Calculated properties

compound	space group	system	functional	remark	computed energy gap [eV]	measured
tetragonal Cl	I4/mmm, No. 139	-	GW (G₀W₀@PBE)	-	0.0	-
tetragonal C₄N₄NiZn	P4₂/mcm, No. 132	pressurized to 3 GPa	ωB97X	-	10.4	-
cubic CdLi₂Si	F4̄3m, No. 216	-	r²SCAN	doubtful	0.3	-
δ-Sb₂Te	-	-	rVV10	-	0.0	-
CrB-type ScSi	-	-	HSEsol	-	0.0	band gap 0 eV (metallic, no gap)
rhombohedral Al₃BGa₃Sb₇	R3m, No. 160	-	vdW-DF2	-	0.0	-
cubic double perovskite Ba₂BiO₆Ta	-	-	HSE06	-	3.7	Ba2BiO6Ta (R-3): band gap 3.2 eV (film, 40 nm, optical absorption)
trigonal Bi₃S₂Te	P3̄m1, No. 164	-	rev-vdW-DF2	-	0.0	-
ZrHfSi	I4/mmm	-	N12-SX	-	0.0	-
rhombohedral BiCa₃O₆	R3̄, No. 148	at the lattice parameters of Sr₃BiO₆	PBEsol	-	0.0	-
orthorhombic CaNi₂O₃	Immm, No. 71	-	HSE06	-	3.3	-
orthorhombic AlSe	Pnnm, No. 58	-	evGW@r²SCAN	-	2.8	-
triclinic C₂Li₂N₂SSe	P1, No. 1	P1 atomic arrangement with 56% mixed pairs	HSE06	-	5.3	-
CsNiF3	Pm-3m	-	LAK	-	3.4	-
tetragonal Al₂GaLaZn	I4mm, No. 107	at the lattice parameters of LaZnAl₂Si	HSE06	-	0.0	-
monoclinic AuHf₄Ir₃	Pm, No. 6	-	LDA	-	0.0	-